Simulation summary

Q: What does GGA-PBE give for ScBi2FeO6 in R3 (-1% equibiaxial strain in (0001))?
A: The volume per atom is 13.4 Å³ per atom.

Q: What does GGA-PBEsol give for Cs2TlGaCl6 in Fm-3m?
A: The volume per atom is 30.5 Å³ per atom.

In the lab, unstrained MgCu2SiSe4 (Pmn21) shows a volume of 21.98 Å³/atom (293 K, diffraction).
Q: What does GGA-PBEsol give for wurtz-stannite MgCu2SiSe4 (uniaxial [100] strain of -3%)?
A: The volume per atom is 21.4 Å³ per atom.

Experimentally, PbSnO3 (Fd-3m) has a volume of 15.39 Å³/atom (diffraction).
Q: What does GGA-PBE give for cubic perovskite PbSnO3?
A: The volume per atom is 13.9 Å³ per atom.

In experiments on unstrained GaP (F-43m), the volume is 20.24 Å³/atom (diffraction).
Q: What does r²SCAN give for GaP in R-3m (-1.5% equibiaxial strain in (0001))?
A: The volume per atom is 20.1 Å³ per atom.

Task: estimate the PBE+D3(BJ) result for ReSSe in R3m.
Answer: volume per atom 17.8 Å³ per atom

Q: What does PET-OMat-S (machine-learned potential) give for Cd5Se2Te3 in I-4m2 (at 3 GPa)?
A: The volume per atom is 31.5 Å³ per atom.

Q: What does rigid-ion Morse (force field) give for Sn3GeO8 in Cmmm (-1% uniaxial strain along [001])?
A: The volume per atom is 11.2 Å³ per atom.

Measurements on unstrained AlAs (F-43m) find a volume of 22.67 Å³/atom (diffraction).
Q: What does LAK give for zincblende AlAs (-3% equibiaxial strain in (001))?
A: The volume per atom is 22.7 Å³ per atom.

Q: What does PET-OMat-S (machine-learned potential) give for InGa5N6 in Cm (+1% biaxial strain in the (001) plane)?
A: The volume per atom is 12.6 Å³ per atom.

As measured, unstrained CdAl2S4 (I-4) has a volume of 22.82 Å³/atom (diffraction).
Task: estimate the r²SCAN result for defect chalcopyrite CdAl2S4 (-1.2% equibiaxial strain in (110)).
Answer: volume per atom 22.3 Å³ per atom

Task: estimate the GGA-PBE result for Pb2ZnTe3 in P-3m1.
Answer: volume per atom 31.4 Å³ per atom